Computed values

Q: What does MACE-MPA-0 (machine-learned potential) give for anatase TiO2 (space group I41/amd)?
A: The volume is 12 Å³ per atom.
In experiments on it, the volume is 11.36 Å³/atom (diffraction).

Q: What does PET-OMAD-S (machine-learned potential) give for Ag (space group Fm-3m)?
A: The volume is 17 Å³ per atom.
As measured, it has a volume of 16.87 Å³/atom (diffraction).

Task: estimate the DFT (r2SCAN) result for cubic KSe3Ta (space group Pm-3m, no. 221).
Answer: volume 26 Å³ per atom

Q: What does PET-OMAD-S (machine-learned potential) give for tetragonal calcium dicarbide (space group I4/mmm, no. 139) (+1.6% biaxial strain in the (100) plane)?
A: The volume is 16 Å³ per atom.
Experimentally, unstrained CaC2 (P-1) has a volume of 16.32 Å³/atom (diffraction).

Task: estimate the DFT-PBEsol result for tetragonal rubidium azide (space group P4/mmm, no. 123) (+3% biaxial strain in the (100) plane).
Answer: volume 20 Å³ per atom

Task: estimate the MEAM (force field) result for Cu3Au-type Cu3Pd.
Answer: volume 12 Å³ per atom
When it is measured, the volume is 12.56 Å³/atom (diffraction).

Q: What does PET-OMAD-S (machine-learned potential) give for zinc-blende InP (space group F-43m) (at 6 GPa)?
A: The volume is 24 Å³ per atom.
When InP (F-43m) at ambient pressure is measured, the volume is 25.41 Å³/atom (diffraction).

Q: What does DFT-PBEsol give for orthorhombic GeO4Si (space group Cmmm, no. 65)?
A: The volume is 9 Å³ per atom.

Q: What does DFT (LDA) give for tetragonal Al2TaTi (space group P4/mmm, no. 123)?
A: The volume is 16 Å³ per atom.

Q: What does DFT-PBEsol give for SnCdSe2 (space group R-3m)?
A: The volume is 24 Å³ per atom.

Q: What does PET-OMAD-S (machine-learned potential) give for tetragonal Al2RhSc (space group P4/mmm, no. 123)?
A: The volume is 16 Å³ per atom.

Q: What does PET-OMAD-S (machine-learned potential) give for rock-salt RbBr (space group Fm-3m)?
A: The volume is 40 Å³ per atom.
Experimentally, it has a volume of 40.65 Å³/atom (diffraction).

Task: estimate the revPBE result for trigonal B2NP (space group P3m1, no. 156).
Answer: volume 9 Å³ per atom

Task: estimate the rSCAN result for rock-salt barium monosulfide (at 6 GPa).
Answer: volume 30 Å³ per atom
Experimentally, BaS (Fm-3m) at ambient pressure has a volume of 32.58 Å³/atom (diffraction).

Q: What does DFT-PBEsol give for hexagonal C2VZr (space group P-6m2, no. 187)?
A: The volume is 13 Å³ per atom.

Task: estimate the PET-MAD-S 1.6 (machine-learned potential) result for rhombohedral magnesium germanium nitride (space group R3m, no. 160) (+0.75% biaxial strain in the (0001) plane).
Answer: volume 12 Å³ per atom

Task: estimate the DFT-PBE result for rock-salt lithium bromide.
Answer: volume 21 Å³ per atom
As measured, it has a volume of 20.81 Å³/atom (diffraction).

Task: estimate the DFT (LDA) result for 3C-carborundum (-2% uniaxial strain along [110]).
Answer: volume 10 Å³ per atom
Measurements on unstrained SiC (F-43m) find a volume of 10.35 Å³/atom (diffraction).

Task: estimate the RPBE+D3 result for cubic caesium auride (space group Pm-3m, no. 221) (-1.2% biaxial strain in the (110) plane).
Answer: volume 46 Å³ per atom
Experimentally, unstrained CsAu (Pm-3m) has a volume of 38.60 Å³/atom (293 K, diffraction).

Task: estimate the DFT (LDA) result for tetragonal Al2InP2Sb (space group I-4m2, no. 119).
Answer: volume 24 Å³ per atom

Task: estimate the optB88-vdW result for tetragonal AlGaN2 (space group P4/mmm, no. 123).
Answer: volume 9 Å³ per atom

Task: estimate the DFT-PBEsol result for rock-salt YSe (space group Fm-3m) (-1% biaxial strain in the (001) plane).
Answer: volume 23 Å³ per atom
In the lab, unstrained YSe (Fm-3m) shows a volume of 23.76 Å³/atom (diffraction).

Q: What does DFT-PBE give for CsCl-type AuY?
A: The volume is 23 Å³ per atom.
Experiment gives it a volume of 22.54 Å³/atom (diffraction).

Task: estimate the DFT-PBE result for hcp zinc metal (space group P63/mmc, no. 194).
Answer: volume 15 Å³ per atom
Measurements on Zn (P63/mmc) find a volume of 15.21 Å³/atom (diffraction).

Q: What does PET-OMat-S (machine-learned potential) give for hcp Hf (space group P63/mmc)?
A: The volume is 22 Å³ per atom.
Experiment gives it a volume of 22.38 Å³/atom (diffraction).

Task: estimate the DFT (LDA) result for fcc gold.
Answer: volume 17 Å³ per atom
Experimentally, it has a volume of 16.88 Å³/atom (293 K, diffraction).

Task: estimate the DFT (r2SCAN) result for tetragonal HgNa2O2 (space group I4/mmm, no. 139) (-1.5% biaxial strain in the (001) plane).
Answer: volume 15 Å³ per atom
When unstrained HgNa2O2 (I4/mmm) is measured, the volume is 15.58 Å³/atom (diffraction).

Task: estimate the GFN1-xTB (tight binding) result for tetragonal AsGaIn2P2 (space group I-4m2, no. 119).
Answer: volume 25 Å³ per atom

Q: What does MS2 give for tetragonal As2BGa (space group P-4m2, no. 115)?
A: The volume is 18 Å³ per atom.

Task: estimate the GFN1-xTB (tight binding) result for cubic aluminum monophosphide.
Answer: volume 22 Å³ per atom

Q: What does DFT (r2SCAN) give for B2 MgPd (+2% biaxial strain in the (001) plane)?
A: The volume is 16 Å³ per atom.
As measured, unstrained MgPd (Pm-3m) has a volume of 15.78 Å³/atom (diffraction).

Q: What does DFT-PBE give for face-centered cubic metallic rhodium?
A: The volume is 14 Å³ per atom.
In experiments on it, the volume is 13.75 Å³/atom (diffraction).